Calculated properties

trigonal Ga2AlP2As (P3m1, #156), S substituting for P (site 3 of 4), 1-in-12 replacement by DFT-HSE06 (remark: doubtful) → calculated largest gap near EF 1.525 eV
tetragonal FeCo5 (P4/mmm, #123) by MEAM (force field) → volume 11.2 Å³/atom
NbPd, (100) film, about 9 Å thick (on the ordered crystal's own axes), with Hf for the outermost Nb by DFT-PBEsol → average nearest-neighbor distance 2.688 Å, separation of the outermost nuclei along the surface normal 6.771 Å, distance from a substituted site to the nearest host atom in the film 2.700 Å
tetragonal Cs3FeBr5 (I4/mcm, #140), Te substituting for Br (next to 1 Fe), 1-in-20 replacement by r²SCAN+rVV10 → calculated HOMO-LUMO gap 0.425 eV
Fe2CoGe (F-43m), Rh substituting for Co, 1 in 8 by PBEsol+DMFT → largest persistent d-electron local moment in the paramagnet 2.487 μB, max. d-shell μ_inst 2.706 μB
CdTiO3 (Pmc21), neutral O vacancy (site 3 of 4), 40-atom cell by DFT-HSE06 → calculated largest gap near EF 1.807 eV, calculated HOMO-LUMO gap 1.526 eV [experiment: undoped CdTiO3 (Pnma): band gap 2.8 eV (powder, diffuse reflectance)]
(100)-oriented orthorhombic Ta2Ge surface (Pnma, #62), film 10.2 angstroms in thickness by r²SCAN+SOC (remark: doubtful: it includes the strain energy of another functional's geometry) → surface energy γ 3.13 J m⁻²
tetragonal YNi4Sb2 (P42/mnm, #136) by rev-vdW-DF2 → electronic DOS in a window of about ±0.4 eV centered on the Fermi energy 0.792 states/eV per atom
MnFe5CoNi (Immm), neutral H interstitial, 32-atom cell by DFT-r2SCAN → electronic DOS in a window of about ±0.4 eV centered on the Fermi energy 0.653 states/eV per atom, spin polarization near the Fermi level -46.56 %, net spin magnetisation per cell 77.45 μB, largest on-site spin moment 3.051 μB
orthorhombic Sn3Ge3Si (Imm2, #44), neutral interstitial Si, 28-atom cell, μi = μi(pure element) by rev-vdW-DF2 (remark: doubtful: it includes the strain energy of another functional's geometry) → defect formation energy 2.08 eV
triclinic CoSb2O3Br2 (P-1, #2), 2D slab, layer count 1 by PBEsol+DMFT (remark: not the ground state) → largest persistent d-electron local moment in the paramagnet 2.866 μB, max. d-shell μ_inst 2.891 μB
LaRhSn2 (P21/m) by N12 → calculated bandgap energy 0.00 eV
monoclinic FeCo6Pd2 (C2/m, #12) by DFT-r2SCAN → formation energy from the elements 0.02 eV per atom
Fr2NbSeBr5 (I4mm), (100) surface, 7.6 Å film by HSE12 → calculated bandgap energy 2.97 eV
Hg2Sb2O7 (Fd-3m), neutral Hg vacancy, 44-atom cell, from the pure elements by DFT-PBEsol (remark: doubtful: a missing or small moment may come from starting with too little spin, or none) → defect formation energy 3.51 eV
rhombohedral ordered Sn0.5Ge0.5In2Se4 (R3m, #160), neutral In-on-Se antisite (next to 1 Ge and 3 In), 28 atoms/cell by optB88-vdW → electronic DOS in a window of about ±0.4 eV centered on the Fermi energy 0.285 states/eV per atom
orthorhombic MgNiO2 (Pmmm, #47), Mn substituting for Ni, 1-in-8 replacement by revPBE0 → calculated largest gap near EF 4.363 eV, calculated HOMO-LUMO gap 4.363 eV, net spin magnetisation per cell 3 μB, largest on-site spin moment 4.357 μB
orthorhombic K2SBr3Cl3 (Fmm2, #42) by PET-MAD-S 1.6+D3(BJ) (machine-learned potential) → frequency of the highest optical mode at Γ in the computed cell 348.7 1/cm, enthalpy of mixing ΔH_mix from the Fm-3m end members K2SCl6 and K2SBr6 5.522 meV per atom
(100)-oriented tetragonal KCeSe4 surface (P4/nbm, #125), film 6.3 angstroms in thickness by DFT-PBEsol → total magnetic moment per atom 0.17 μB/atom
orthorhombic CsLiFeS2 (Cmme, #67), Br substituting for S, 1-in-12 replacement by N12 → net spin magnetisation per cell 23 μB, largest on-site spin moment 3.158 μB
La2AgCu4Ge3 (P-4m2), neutral Ge-on-Cu antisite (site 2 of 3), 30-atom cell, from the pure elements by DFT-HSE06 (remark: doubtful: it includes the strain energy of another functional's geometry) → defect formation energy 0.70 eV
NbCoP (P-62m) by DFT-r2SCAN → formation energy from the elements -0.80 eV per atom
keatite (SiO2), Zn substituting for Si (site 1 of 2), 1-in-12 replacement by DFT (LDA) → net spin magnetisation per cell 2 μB, largest on-site spin moment 0.364 μB
monoclinic Fe2Pd8Sb (C2/m, #12) by DFT-r2SCAN → length of lattice vector a 13.88 Å, lattice parameter b 4.035 Å, length of lattice vector c 6.159 Å, volumetric mass density 10.86 g/cm^3, average nearest-neighbor distance 2.610 Å, β angle of the conventional unit cell 105.9 °
(110)-oriented tetragonal Nb3Ir4Zn surface (P4/mmm, #123), film 10.1 angstroms in thickness by HSE12 → electronic DOS in a window of about ±0.2 eV centered on the Fermi energy 0.588 states/eV per atom
rhombohedral ScCd3InO6 (R3m, #160), Au substituting for Cd (site 2 of 3), 1-in-12 replacement by DFT-r2SCAN → length of lattice vector a 3.493 Å, length of lattice vector c 45.52 Å, average bond length at the dopant site (4 nearest neighbors) 2.245 Å, volume change per atom -0.447 %
BaCaPt (P4/nmm), (100) surface, 11.8 Å film by r²SCAN+SOC → workfunction 2.58 eV
KCoCl3, (10-10)-oriented slab, approximately 12 Å thick, indexed in the unit cell of the ordered structure by DFT-PBEsol → length of lattice vector a 5.718 Å, lattice parameter b 6.797 Å, average nearest-neighbor distance 2.548 Å, separation of the outermost nuclei along the surface normal 9.622 Å
HfZr2TaN4 (P-6m2), neutral Zr-on-Hf antisite, 32-atom cell, from the pure elements by DFT-r2SCAN → defect formation energy -0.02 eV
rhombohedral BaSr2Cu3As3 (R32, #155) by DFT-HSE06 → bulk modulus 57 GPa
NbGe2 (P6422) by PBEsol+DMFT → largest persistent d-electron local moment in the paramagnet 0.113 μB, max. d-shell μ_inst 1.728 μB, quasiparticle mass renormalization 1.074
orthorhombic HfTi4Mo3Si8 (Pmm2, #25), Ga substituting for Si (site 2 of 4), 1-in-16 replacement by DFT-PBEsol → electronic DOS in a window of about ±0.4 eV centered on the Fermi energy 0.579 states/eV per atom